Calculated properties

| Compound | Symmetry | System | Theory | Remark | Calculated bandgap energy [eV] | observed |
|---|---|---|---|---|---|---|
| Ge3Pu | Pm-3m, #221 | - | HISS | not the ground state | 0.00 | - |
| AuGa2Ta | P4/mmm, #123 | - | HSE06 | - | 0.00 | - |
| MnS4SiTl2 | I-42m, #121 | - | r2SCAN+rVV10 | - | 1.01 | - |
| Pd2CoNi4 | Imm2 | on the lattice of Fe2CoNi4 | HSE06 | - | 0.00 | - |
| TiMo2SnS8 | P2/m | at 4 GPa | r2SCAN+rVV10 | - | 0.00 | - |
| GeInSb | Cm, #8 | - | LDA | - | 0.00 | - |
| Br6RbV | F-43m, #216 | +4.5% axial strain in the [001] direction | BLYP | - | 0.28 | - |
| rock salt hafnium(III) nitride | Fm-3m, #225 | +2.4% [111] uniaxial strain, lateral dimensions fixed | HSE06 | - | 0.00 | unstrained HfN (Fm-3m): band gap = 0 eV (a metal, no gap) |
| CH4N2Se | P21212, #18 | under 1 GPa pressure | HSE06+D3 | - | 3.59 | - |
| Pt5Rh2 | C2/m, #12 | +1% axial strain in the [100] direction | PBEsol | - | 0.00 | - |
| Fe2Pt5Zn | I4/mmm | no spin | HSE06 | - | 0.00 | - |
| GePb3S4 | Pmn21, #31 | - | r²SCAN | - | 1.14 | - |
| AuCuPd2Sn4 | P-3m1, #164 | - | HSE06 | - | 0.00 | - |
| AlAs2In5P4 | P3m1, #156 | +3% biaxial strain parallel to (11-20), zero out-of-plane strain | PBEsol | - | 0.00 | - |
| H8N2S2Sn4 | C2/c, #15 | +2% biaxial strain parallel to (001), zero out-of-plane strain | r²SCAN | - | 1.92 | - |
| Pt2Se5Te3V2 | P3m1, #156 | - | PBEsol+DMFT | - | 0.00 | - |